Calculated properties

Task: estimate the DFT-LDA result for Ti<sub>2</sub>YSi<sub>2</sub>Sb in P4mm, No. 99 (pressure: 2 GPa).
Answer: V/N 19 A^3/atom

Task: estimate the r2SCAN+rVV10 result for zinc-blende cadmium(II) selenide.
Answer: CBM effective mass 0.09 mₑ
Measurements on CdSe (F-43m) find an electron mass of 0.119 m_e (film, doped, 10.5 nm, 4.2 K, cyclotron resonance).

Task: estimate the SevenNet-0 (machine-learned potential) result for MgCoTe4 in P21/c.
Answer: compression modulus 55 GPa

Q: What does PET-OMat-S (machine-learned potential) give for Fe<sub>2</sub>Pd<sub>3</sub>Co in Amm2, No. 38?
A: The V/N is 14 A^3/atom.

Q: What does DFT-LDA give for Bi<sub>2</sub>InTl in P4/mmm, No. 123?
A: The calculated bandgap energy is 0.0 eV.

Task: estimate the DFT (PBEsol) result for sillimanite (Al2SiO5) in Pnma (-1% uniaxial strain along [001]).
Answer: orientationally averaged effective hole mass (harmonic average) 2.422 mₑ, total energy per atom referenced to zero strain 0.793 meV per atom and uniaxial stress σ (positive in tension) -2.214 GPa

Task: estimate the PBE+D3 result for Cd<sub>2</sub>MgSe<sub>3</sub> in I-4m2, No. 119.
Answer: V/N 28 A^3/atom

Q: What does HSE03 give for TaP<sub>4</sub> in P4/mmm, No. 123?
A: The calculated bandgap energy is 0.0 eV.

Task: estimate the DFT-LDA result for C in R-3m (+1.6% biaxial strain in the (0001) plane) (remark: without LO-TO splitting).
Answer: ω<sub>max</sub>(Γ) 1520 1/cm
In the lab, unstrained C (diamond, Fd-3m) shows a highest zone-centre phonon of 1332 cm⁻¹ (single crystal, Raman).

Q: What does rigid-ion Morse (force field) give for tetragonal perovskite barium titanium oxide (under uniaxial strain of -0.8% in the [001] direction) (remark: doubtful)?
A: The V/N is 13 A^3/atom.
In the lab, unstrained BaTiO3 (P4mm) shows a volume of 12.81 Å³/atom (298 K, diffraction).

Task: estimate the DFT (PBEsol) result for Rb2Pd3Se4 in Fddd (+1% uniaxial strain along [010]).
Answer: total energy per atom referenced to zero strain 0.224 meV per atom and uniaxial stress σ (positive in tension) 0.288 GPa

Task: estimate the MACE-MPA-0 (machine-learned potential) result for ZnCdMgSe<sub>3</sub> in P3m1, No. 156.
Answer: V/N 27 A^3/atom

Task: estimate the DFT (PBEsol) result for delta3-molybdenum mononitride (biaxially strained by +1% in the (0001) plane).
Answer: calculated bandgap energy 0.0 eV
When unstrained MoN (hexagonal, ordered, P63mc) is measured, the band gap is 0 eV (a metal, no gap).

Q: What does DFT-LDA give for cotunnite-type magnesium dihydride?
A: The calculated bandgap energy is 1.5 eV.

Q: What does WC give for Pt<sub>2</sub>GeSi in Pmn2<sub>1</sub>, No. 31?
A: The calculated bandgap energy is 0.0 eV.

Task: estimate the SCAN result for NbTaLiNaO<sub>6</sub> in R3, No. 146.
Answer: calculated bandgap energy 3.7 eV

Task: estimate the r2SCAN meta-GGA result for cadmium(II) telluride (under uniaxial strain of +1.6% in the [001] direction).
Answer: lowest zone-centre optic mode frequency (negative when imaginary) 134.7 1/cm

Q: What does optB88-vdW give for AgTa in P4/nmm, No. 129 (under +1.5% shear between [110] and [001])?
A: The electronic DOS in a window of about ±0.2 eV centered on the Fermi energy is 0.786 states/eV per atom, the average v<sub>F</sub> is 4.256 10⁵ m/s, the total energy per atom referenced to zero strain is 1.041 meV per atom and the shear stress component is 1.208 GPa.

Q: What does DFT (PBEsol) give for TaBiPbSrO<sub>6</sub> in Cm, No. 8?
A: The V/N is 17 A^3/atom.

Q: What does r2SCAN+D3(BJ) give for Li2S in Fm-3m (on the lattice of Li2Se)?
A: The CBM effective mass is 0.42 mₑ.

Task: estimate the DFT (PBE) result for HfB2 in P6/mmm (on the lattice of AlB2).
Answer: calculated bandgap energy 0.0 eV
In the lab, unstrained HfB2 (P6/mmm) shows a band gap of 0 eV (a metal, no gap).

Q: What does r2SCAN meta-GGA give for Mg2TaSb3O12 in Cmm2?
A: The theoretical density is 6.429 g cm⁻³, the average nearest-neighbor distance ⟨d<sub>NN</sub>⟩ is 1.987 angstrom, the a is 6.626 angstrom, the unit cell dimension b is 6.632 angstrom, the length of lattice vector c is 9.249 angstrom and the mean distance d<sub>avg</sub> of the 6 nearest atoms from the Ta site is 1.986 angstrom.

Task: estimate the DFT (PBEsol) result for cadmium gallium sulfide in Fd-3m, No. 227.
Answer: elastic stiffness constant C<sub>44</sub> 48.53 GPa and Poisson's ratio from the Hill-averaged bulk and shear moduli 0.353

Task: estimate the PBE+D3 result for Ga2AlP3 in P63mc.
Answer: calculated minimum direct band gap 1.675 eV

Q: What does DFT (PBE) give for neodymium oxide chloride in Cmme, No. 67 (under uniaxial strain of +1% in the [100] direction)?
A: The V/N is 19 A^3/atom.
In the lab, unstrained NdOCl (P4/nmm) shows a volume of 18.25 Å³/atom (diffraction).

Task: estimate the DFT (PBEsol) result for Heusler SnNi<sub>2</sub>Li.
Answer: compression modulus 126 GPa

Task: estimate the PBE+D3(BJ) result for ZrHfS<sub>4</sub> in C2/m, No. 12 (biaxially strained by -0.5% in the (100) plane).
Answer: calculated minimum direct band gap 0.702 eV

Task: estimate the GW (G0W0@PBE) result for Al<sub>2</sub>GaB<sub>3</sub>N<sub>6</sub> in P3m1, No. 156.
Answer: calculated minimum direct band gap 5.281 eV

Q: What does DFT (PBEsol) give for Co4GeSi3 in P21 (on the lattice of Pt4GeSi3)?
A: The calculated bandgap energy is 0.0 eV.

Q: What does HSE06@PBE give for SnGeSeTe in R3m, No. 160 (under uniaxial strain of +3% in the [0001] direction)?
A: The calculated minimum direct band gap is 0.738 eV.

Q: What does DFT (PBE) give for Au<sub>2</sub>Y in I4/mmm, No. 139?
A: The electronic DOS in a window of about ±0.2 eV centered on the Fermi energy is 0.375 states/eV per atom and the average v<sub>F</sub> is 6.321 10⁵ m/s.

Q: What does MACE-MPA-0 (machine-learned potential) give for NbHfCaRbO<sub>6</sub> in F-43m, No. 216?
A: The ΔH<sub>f</sub> is -3.0 eV atom⁻¹.